Computed values

| crystal | space group | experiment | theory | static dielectric constant ε0 |
|---|---|---|---|---|
| 1:2 ordered perovskite Ba3ZnTa2O9 | - | static permittivity 29 (microwave, about 2 GHz) | DFT-r2SCAN | 35.6 |
| LaAgO2 | R-3m | - | r2SCANh | 11.1 |
| NaGdTi2O6 | Pmc2_1 | - | r2SCAN+U, with HSE06's ε∞ | 56.7 |
| tetragonal BaO2 | - | static permittivity 10.7 (298 K, at 2 MHz) | PBE0 | 15.3 |
| half-Heusler LiZnP | - | static permittivity 9.6 (zincblende) | HSEsol | 13.6 |
| Al2GeO5 | Cmcm | - | r2SCANh | 11.5 |
| NiGe(BO3)2 | R-3 | - | r2SCAN+U, with HSE06's ε∞ | 8.1 |
| K2V3O8 fresnoite | - | - | r2SCAN, with HSE06's ε∞ | 8.5 |
| Ca3MoO6 | R-3 | - | r2SCANh | 15.6 |
| ordered Mg0.6Hg0.4Se | C2 | - | DFT-r2SCAN | 11.3 |
| PbAl2O4 | Ama2 | - | DFT-HSE06 | 15.8 |
| HfSnO4 | Cmmm | - | r2SCANh | 15.7 |
| BaBAsO5 | P3121 | - | DFT-HSE06 | 8.8 |
| Dy2O3 | P-3m1 | Dy2O3 (Ia-3): static permittivity 12.1 (293 K, at 0.5 to 1.5 MHz) | PBE0 | 18.9 |
| ordered Mg0.25Zn0.75Te | I-42m | - | r2SCANh | 9.3 |
| BaGa2Sb2O7 | R32 | - | DFT-HSE06 | 13.4 |
| SnTe | Pnma | SnTe (Fm-3m): static permittivity 1770 (298 K, infrared) | r2SCAN+rVV10 | 38.1 |
| LaYO3 | R3c | LaYO3 (Pnma): static permittivity 29 (film, La2O3 and Y2O3 combined 1:1) | DFT-r2SCAN | 20.1 |
| plagionite (Pb5Sb8S17) | - | static permittivity 180 (295 K, at 10 GHz) | r2SCAN+rVV10 | 41.0 |
| pyrochlore Cd2Ta2O7 | - | - | DFT-HSE06 | 135.2 |
| AgAlGeO4 | R3c | - | DFT-r2SCAN | 4.3 |
| BiCoO(AsO4) | P-1 | - | r2SCAN+U, with HSE06's ε∞ | 13.2 |
| AgSbSiO5 | C2/c | - | r2SCAN0 | 8.6 |
| InAlTe3 | Cc | - | DFT-r2SCAN | 11.4 |
| Cs2ZrO3 | Cmcm | - | PBE0 | 16.6 |
| Hg3GeI2 | Cmce | - | r2SCAN+rVV10 | 12.2 |
| MnInAlS4 | Pnma | - | r2SCAN, with PBEsol+U's ε∞ | 15.7 |
| LuGaO3 | P63cm | - | DFT-HSE06 | 12.0 |
| K2CuTaSe4 | Fddd | - | r2SCAN+rVV10 | 7.7 |
| GeSi7 | R-3m | - | DFT-r2SCAN | 12.0 |
| Sr3Al2O6 | I4/mmm | - | DFT-HSE06 | 12.7 |
| CaO | Pm-3m | CaO (Fm-3m): static permittivity 11.8 (283 K, dielectric measurement at 2 MHz) | PBE0 | 52.0 |